Computed values

GeSi₆C (space group #156), +1.5% biaxial strain in the (0001) plane / LDA / density of states N(E) averaged over approximately EF ± 0.2 eV: 0.087 states/eV per atom / energy difference ΔE with respect to the unstrained lattice: 5.293 meV per atom / ⟨σ∥⟩ (tension positive): 3.232 GPa
O1-NiO₂ (space group #164), -0.8% uniaxial strain along [1-100] / HSE06+D3 / a-axis lattice constant: 2.745 angstrom / density ρ: 4.993 g cm⁻³ / average nearest-neighbor distance ⟨dNN⟩: 1.841 angstrom / minimum first-shell coordination distance d_min of Ni: 1.841 angstrom / longest Ni bond length in the first coordination shell: 1.846 angstrom / mean lateral strain ε_lat: 0.188 %
TiPt₆Pd (space group #123), +1% biaxial strain in the (001) plane / r²SCAN (remark: without LO-TO splitting) / ω_max(Γ): 190 cm^-1
Be6S5O (space group P31m) / HSE06+BSE / real part of the complex refractive index at 589 nm with excitonic effects: 2.426
TaCo2Ga (space group Fm-3m), -3.6% biaxial strain in the (001) plane / LDA / net magnetic moment μ: 0.23 μ_B/atom
CaLaAuIn (space group #216) / AM05 (remark: without LO-TO splitting) / ω_max(Γ): 174 cm^-1
Rb₂NaInF₆ (space group #87), +2.4% biaxial strain in the (110) plane / GGA-PBEsol / mean electronic dielectric constant ε∞: 2.164 / orientationally averaged refractive index in the long-wavelength limit: 1.471
LuTlS₂ (space group #166) / PET-MAD-S 1.6 (machine-learned potential) / E_f: -1.72 eV atom⁻¹
CsHgBiF₆ (space group #149) / HSE06 / C33: 16.97 GPa / C44: 7.43 GPa / Poisson's ratio (Voigt–Reuss–Hill average): 0.356 / polycrystalline longitudinal sound velocity: 2.383 km/s / speed of sound (shear waves, polycrystal): 1.126 km/s / ΘD (elastic): 131.2 K
ScAgO₂ (space group #194), at 12 GPa / evGW0@r2SCAN / computed energy band gap: 3.96 eV [observed: ScAgO2 (R-3m) at ambient pressure: optical gap = 3.8 eV (powder, diffuse reflectance)]
La2O2Se (space group P-3m1) / HSEsol / computed energy band gap: 3.25 eV
Ti₂WMoS₂Se₆ (space group #25), -2% biaxial strain in the (010) plane / rVV10 / density of states N(E) averaged over approximately EF ± 0.4 eV: 0.583 states/eV per atom / energy difference ΔE with respect to the unstrained lattice: 9.541 meV per atom / ⟨σ∥⟩ (tension positive): -3.761 GPa
Mg₂Hg₂Se₃Te (space group #156), +2% biaxial strain in the (0001) plane / r²SCAN / wavenumber of the lowest-lying optical phonon at the Brillouin zone centre (negative if imaginary): 18.83 cm^-1
NbNiCo₄ (space group #216) / r²SCAN (remark: doubtful) / E_f: -0.03 eV atom⁻¹
Hf₂ZrIn₃ (space group #65) / PET-OMat-S (machine-learned potential) / B0: 96 GPa
Ti3N (space group Cmmm) / HSEsol (remark: without LO-TO splitting) / ω_max(Γ): 727 cm^-1